Calculated properties

## BaPbHf2O6 [P4/mmm]
PBE0 results
calculated band gap: 5.44 eV

## indium (In) [P63/mmc], (0001) slab, slab thickness = 5.4 Å
PBEsol+SOC results
calculated band gap: 0.00 eV
measured: bulk In (I4/mmm): band gap = 0 eV (a metal, no gap)

## t-hafnium oxide, (100) slab, slab thickness = 5.3 Å
PBEsol results
calculated band gap: 2.53 eV
measured: HfO2 (phase not stated): band gap = 6.0 eV (gate oxide)

## TaNbMo2O11 [R3m]
PBE+D3(BJ) results
calculated band gap: 2.41 eV

## NaCl-type barium selenide
PBEsol results
calculated band gap: 1.77 eV
measured: band gap = 3.42 eV (NaCl type, single crystal, 2 K, indirect, X conduction band to Γ valence band)

## hexagonal tungsten trioxide [P6/mmm]
r²SCANh results
calculated band gap: 1.56 eV
measured: WO3 (P6/mmm): band gap = 2.81 eV (nanostructure, UV-vis diffuse reflectance)

## CrB-type calcium monosilicide [Cmcm], (001) slab, slab thickness = 3.9 Å
PBE+rVV10L results
calculated band gap: 0.00 eV

## ordered Cd0.5Zn0.5O [Cmmm]
HSE06 results
calculated band gap: 1.57 eV